RbGdTe4 (P4/nbm): calculated and measured properties

### Volume
| source | value | notes |
|---|---|---|
| lab | 35.29 Å³/atom | diffraction |
| DFT-PBEsol | 34.59 Å³/atom | calculated |
| DFT-PBE | 36.81 Å³/atom | calculated |
| SevenNet-0 (machine-learned potential) | 36.99 Å³/atom | calculated |
| r2SCAN+rVV10 | 35.36 Å³/atom | calculated |
| DFT-r2SCAN | 36.38 Å³/atom | calculated |

### Lattice constant a
| source | value | notes |
|---|---|---|
| lab | 6.859 Å | diffraction |
| DFT-PBEsol | 6.753 Å | calculated |

### Lattice constant c
| source | value | notes |
|---|---|---|
| lab | 9.001 Å | diffraction |
| DFT-PBEsol | 9.096 Å | calculated |